{"formula": "orthorhombic PdRuGe2", "sg": "Pmc21, orthorhombic", "xc": "optB88-vdW", "density of states within about 0.2 eV of the Fermi level [states/eV per atom]": 0.197}
{"formula": "orthorhombic Pd3TaTi2Si3", "sg": "Amm2, orthorhombic", "case": "+1.5% shear, axes [010] and [100]", "xc": "DFT (PBE)", "density of states within about 0.2 eV of the Fermi level [states/eV per atom]": 0.492, "energy relative to the unstrained cell [meV/atom]": 1.242, "shear stress [GPa]": 1.745}
{"formula": "orthorhombic ordered Hf0.5Ti0.5Ge", "sg": "Cmmm, orthorhombic", "case": "-1.5% uniaxial deformation along [010]", "xc": "r²SCAN+rVV10", "density of states within about 0.2 eV of the Fermi level [states/eV per atom]": 0.427}
{"formula": "cubic AlCuNi", "sg": "F-43m, cubic", "case": "fixed RuCuAl cell", "xc": "WC", "density of states within about 0.2 eV of the Fermi level [states/eV per atom]": 0.564, "mean Fermi velocity [10⁵ m/s]": 6.893, "largest spin moment on one atom [μB]": 0.000}
{"formula": "hexagonal Zn3Au", "sg": "P-6m2, hexagonal", "xc": "DFT (PBEsol)", "density of states within about 0.2 eV of the Fermi level [states/eV per atom]": 0.216}
{"formula": "W2N", "sg": "P-31m", "case": "-2% biaxial strain in the (0001) plane", "xc": "DFT (PBEsol)", "density of states within about 0.2 eV of the Fermi level [states/eV per atom]": 0.679}
{"formula": "NaCl-type HfC", "case": "under biaxial strain of -3% in the (001) plane", "xc": "RPBE", "density of states within about 0.2 eV of the Fermi level [states/eV per atom]": 0.141, "energy relative to the unstrained cell [meV/atom]": 44.24, "mean in-plane stress, positive in tension [GPa]": -19.61}
{"formula": "ZrTiSi2", "sg": "Pmn21", "case": "-3% uniaxial strain along [010]", "xc": "DFT-LDA", "remark": "doubtful: the average over energy may be far from the value at the Fermi level itself, and can even change the other way", "density of states within about 0.2 eV of the Fermi level [states/eV per atom]": 0.296}
{"formula": "orthorhombic Ni6CoMn", "sg": "Pmm2, orthorhombic", "xc": "AM05", "density of states within about 0.2 eV of the Fermi level [states/eV per atom]": 1.231, "spin polarisation near the Fermi level [%]": -59.39, "largest spin moment on one atom [μB]": 3.161}
{"formula": "orthorhombic InPd2Sb", "sg": "Pmma, orthorhombic", "xc": "DFT-LDA", "density of states within about 0.2 eV of the Fermi level [states/eV per atom]": 0.402}
{"formula": "trigonal NiFe2", "sg": "P-3m1, trigonal", "xc": "WC", "density of states within about 0.2 eV of the Fermi level [states/eV per atom]": 0.996, "mean Fermi velocity [10⁵ m/s]": 2.945, "spin polarisation near the Fermi level [%]": -52.40, "largest spin moment on one atom [μB]": 2.527}
{"formula": "trigonal ordered Sn0.125Si0.875", "sg": "P3m1, trigonal", "xc": "DFT (PBEsol)", "density of states within about 0.2 eV of the Fermi level [states/eV per atom]": 0.101}
{"formula": "MoIr", "sg": "R-3m", "case": "+4.5% biaxial strain in the (0001) plane, other dimensions held", "xc": "DFT (PBE)", "density of states within about 0.2 eV of the Fermi level [states/eV per atom]": 0.922, "mean Fermi velocity [10⁵ m/s]": 5.597, "energy relative to the unstrained cell [meV/atom]": 120.5, "mean in-plane stress, positive in tension [GPa]": 25.39}
{"formula": "L10 FeNi", "case": "under biaxial strain of -0.75% in the (001) plane", "xc": "AM05", "density of states within about 0.2 eV of the Fermi level [states/eV per atom]": 0.634, "mean Fermi velocity [10⁵ m/s]": 4.577, "spin polarisation near the Fermi level [%]": -35.43, "largest spin moment on one atom [μB]": 2.559, "experiment": "unstrained FeNi (alloy, Fm-3m): ordered moment = 2.6 μB (for Fe, neutron diffuse scattering)"}
{"formula": "hexagonal MoZrLi2O4", "sg": "P-6m2, hexagonal", "case": "under biaxial strain of -3% in the (0001) plane", "xc": "DFT (PBE)", "density of states within about 0.2 eV of the Fermi level [states/eV per atom]": 0.548}
{"formula": "tetragonal NbTiSr2O6", "sg": "P4/mmm, tetragonal", "case": "+3% equibiaxial strain in (001), other strain components zero", "xc": "DFT (PBEsol)", "density of states within about 0.2 eV of the Fermi level [states/eV per atom]": 0.228, "energy relative to the unstrained cell [meV/atom]": 28.82, "mean in-plane stress, positive in tension [GPa]": 11.38}